Computed values

Ba1 O9 Te4 [C2/c]
functional: revPBE+D3
remark: of the electrons alone, at long wavelengths
refractive index: 2.14
birefringence: 0.184

Ba2 Bi1 In1 S5 [Cmc2_1], structure relaxed with r2SCAN+rVV10
functional: QSGW with the vertex
computed least direct gap: 3.25 eV

cubic nickel disulfide
functional: DFT-r2SCAN
bulk modulus: 94 GPa
observed: bulk modulus 109 GPa (vaesite, linear P-V fit to 4 GPa, static compression)

Hg3 Te4 Tl2 [C2/c]
functional: HSE06+D3
computed band gap: 1.07 eV
observed: optical gap 0.9 eV (at an unstated temperature)

cadmium telluromolybdate [P-42_1m]
functional: DFT-r2SCAN
formation energy: -1.64 eV per atom

BaV2O6·H2O [P2_12_12_1]
functional: B3LYP
remark: it relaxed far from the starting structure
volume: 14.8 Å³ per atom

Nb1 O4 Sb1 [Pna2_1]
functional: revPBE+D3
volume: 13.5 Å³ per atom
observed: volume 13.47 Å³/atom (diffraction)

jacobsite (Mn ferrite)
functional: r2SCANh
spin moment of Mn: 3.89 μB
spin moment of Fe: 3.98 μB
observed: ordered moment 4.6 μB (spinel, for Mn, 4.2 K, tetrahedral A-site average, about 81% Mn, rest Fe, neutron diffraction), ordered moment 3.78 μB (spinel, for Fe, 300 K, octahedral B site, neutron diffraction)

K3 Na1 Se8 Sn3 [P4/nbm]
functional: PBE0
lattice constant a: 8.308 Å
lattice constant c: 13.807 Å

alpha-titanium
functional: AM05
longitudinal speed of sound: 6.19 km/s
transverse speed of sound: 3.16 km/s
Debye temperature: 411 K
observed: longitudinal speed of sound 6.1 km/s (isotropic), transverse speed of sound 3.12 km/s, Debye temperature 420 K (compiled low-temperature limit)

antifluorite magnesium stannide [Fm-3m]
functional: vdW-DF2
computed band gap: 0.00 eV
observed: band gap 0.21 eV (antifluorite, 298 K)

rutile zinc difluoride [P4_2/mnm]
functional: MS2
elastic constant C33: 204 GPa
elastic constant C44: 34.8 GPa
elastic constant C66: 79.8 GPa
observed: C33 192.2 GPa, C44 39.5 GPa, C66 80.7 GPa

barite-type lead(II) sulfate
functional: BLYP
lattice constant a: 8.707 Å
lattice constant b: 5.672 Å
lattice constant c: 7.281 Å
observed: a = 8.48 Å (synchrotron powder XRD, on the paper's own axes)

α-bismuth(III) oxide
functional: vdW-DF2
formation energy: -1.39 eV per atom
observed: formation enthalpy -138 kcal/mol (298 K)

Ni3 Sn4 [C2/m]
functional: HSEsol
volume: 17.0 Å³ per atom
observed: volume 17.86 Å³/atom (diffraction)

double perovskite tricalcium tungstate
functional: DFT-PBEsol
lattice constant a: 5.499 Å
lattice constant b: 5.793 Å
lattice constant c: 9.650 Å
cell angle β: 124.44 degrees
observed: a = 5.54, b = 5.79 Å (powder XRD, on the paper's own axes)